Calculated properties

Task: estimate the HSE06 result for Mo substituting for Hf (site 1 of 3) in Hf5Zn (space group Cmmm) (1 in 30).
Answer: density of states within about 0.4 eV of the Fermi energy 0.745 states/eV per atom

Q: What does MACE-MPA-0 (machine-learned potential) give for IrCo₄Ni (space group C2)?
A: The average volume per atom is 11.7 Å3/atom.

Q: What does r2SCAN+SOC give for the (010) surface of Y2Cu2Ga (space group C2/c) (10.8 Å film)?
A: The density of states within about 0.2 eV of the Fermi energy is 0.722 states/eV per atom.

Task: estimate the r2SCAN result for caesium calcium bromide (space group Cmcm).
Answer: lattice constant a 4.341 Å, lattice parameter b 14.91 Å and length of lattice vector c 11.19 Å

Q: What does PBEsol give for ErPtSb (space group F4̄3m)?
A: The density of states within about 0.2 eV of the Fermi energy is 2.680 states/eV per atom, the average v_F is 0.689 10⁵ m/s, the spin polarization ratio near the Fermi energy is -91.14 % and the largest on-site spin moment is 2.665 μ_B.

Q: What does PET-OMat-S (machine-learned potential) give for Hf₃Zr₃Fe₈In₂ (space group Cm)?
A: The G_Hill is 80.92 GPa, the modulus of elasticity (Hill average) is 206.1 GPa, the maximum zone-centre phonon frequency ω_max of the modelled cell is 240.5 1/cm, the formation energy referenced to the R3̄m phases of Hf₃Fe₄In and Zr₃Fe₄In is -6.611 meV/atom, the polycrystalline Poisson's ratio ν (Hill average) is 0.274 and the longitudinal wave velocity of the polycrystalline aggregate is 5.087 km/s.

Q: What does HSEsol give for NiAs-type SnCu?
A: The average volume per atom is 18.2 Å3/atom.
In experiments on SnCu (P63/mmc), the volume is 19.33 Å³/atom (diffraction).

Task: estimate the PBEsol result for the (100) surface of MoCoNi₂ (space group I4/mmm) (8.7 Å film).
Answer: surface energy 3.11 J/m2